crystal & space group & lab value & functional & volume per atom [Å³ per atom] \\
\hline
barium manganese arsenide Ba2Mn3As4 & Cmmm, #65 & - & r²SCAN & 25 \\
layered Li2MnO3 & - & volume 8.32 Å³/atom (diffraction) & PBE+U & 9 \\